Calculated properties

CoCu in P-6m2, (11-20) surface, 6.1 Å film; DFT (PBE); net magnetization 0.88 Bohr magnetons per atom
CuNi2I6 in C2/m, no. 12, two-dimensional structure, 2 layers; WC (remark: not the ground state); net magnetization 0.39 Bohr magnetons per atom
La2NiSnO6 in P2_1/c, no. 14, (010) facet, 8.7 Å film; DFT (PBE); net magnetization 0.20 Bohr magnetons per atom
YMn6Si4Ge2 in P6/mmm, no. 191; PW91; net magnetization 0.85 Bohr magnetons per atom
TiIn3O6 in R3, no. 146; RPBE+U; net magnetization 0.05 Bohr magnetons per atom
CdCoTe2 in R3m, no. 160, (11-20) facet, 6.4 Å film; DFT (PBE) (remark: not the ground state); net magnetization 0.58 Bohr magnetons per atom
2H-VS2; LDA (VWN); net magnetization 0.00 Bohr magnetons per atom
Mo8MnCoPt2Ni4 in I4/mmm, no. 139; DFT-LDA; net magnetization 0.05 Bohr magnetons per atom
Ni6AlSi in P4/mmm, no. 123; DFT (PBE); net magnetization 0.10 Bohr magnetons per atom
face-centered cubic Co, (111) facet, 10.2 Å film; PW91; net magnetization 1.65 Bohr magnetons per atom
L10 MnGa in P4/mmm; DFT (PBE); net magnetization 1.23 Bohr magnetons per atom
Bh CoPt in P-6m2; r2SCAN meta-GGA; net magnetization 1.16 Bohr magnetons per atom; vs experimental value: CoPt (tetragonal, P4/mmm): saturation moment per atom 1.18 μB (low temperature)
rutile VO2 in P42/mnm, (100) surface, 11.3 Å film; DFT (PBE); net magnetization 0.33 Bohr magnetons per atom
Fe2Mn in P-3m1, no. 164, (0001) facet, 17.9 Å film; DFT (PBEsol) (remark: not the ground state; doubtful); net magnetization 0.42 Bohr magnetons per atom
cubic CuRh2O4; DFT (PBEsol); net magnetization 0.10 Bohr magnetons per atom
cubic Mo4GaSe8; DFT (PBEsol); net magnetization 0.06 Bohr magnetons per atom
Na3MnCPO7 in P2_1/m, no. 11; DFT (PBEsol); net magnetization 0.38 Bohr magnetons per atom
NiFe in P4mm, no. 99; RPBE; net magnetization 1.63 Bohr magnetons per atom; vs experimental value: Fe0.5Ni0.5 (alloy, Fm-3m): saturation moment per atom 1.65 μB (magnetisation)
FeNiB in Ima2, no. 46, (010) facet, 5.0 Å film; DFT-LDA; net magnetization 0.81 Bohr magnetons per atom
Mn2IrCoGe2 in P-6m2, no. 187, (11-20) facet, 6.2 Å film; DFT (PBEsol); net magnetization 1.20 Bohr magnetons per atom
Heusler MnCo2Si in Fm-3m; DFT (PBE); net magnetization 1.25 Bohr magnetons per atom; vs experimental value: saturation moment per atom 1.268 μB (L2_1 full Heusler, 4 K, neutron diffraction)
MnBi in P6_3/mmc, no. 194; DFT (PBEsol); net magnetization 1.74 Bohr magnetons per atom; vs experimental value: saturation moment per atom 1.98 μB (NiAs type, annealed above 200 C)
ordered Hf0.25Ti0.75, slab cut parallel to the (0001) plane, about 9 Å thick, with Al for the outermost Hf; DFT-LDA; net magnetization 0.06 Bohr magnetons per atom
MgMn6Sn3Ge3 in P-6m2; DFT-LDA; net magnetization 1.01 Bohr magnetons per atom